First-principles data

Formula  Symmetry  Method  Remark  Result  expt.
CaTe2O5  P21/c  PBE+D3  of the electrons alone, at long wavelengths  real part of the refractive index 1.98; double refraction 0.187  -
LiYbW₂O₈  P2/c  HSE06+D3  -  theoretical energy band gap 4.7 eV  -
wurtzite-derived beryllium silicon nitride  -  BLYP  -  length of lattice vector a 5.028 Å; lattice constant b 5.809 Å; lattice parameter c 4.732 Å  a = 4.977, b = 5.747, c = 4.674 Å (diffraction, on the paper's own axes)
K₃Cr₂P₃S₁₂  P2₁/c  PBE0  it relaxed far from the starting structure  site-resolved spin magnetic moment of Cr 2.81 μB  -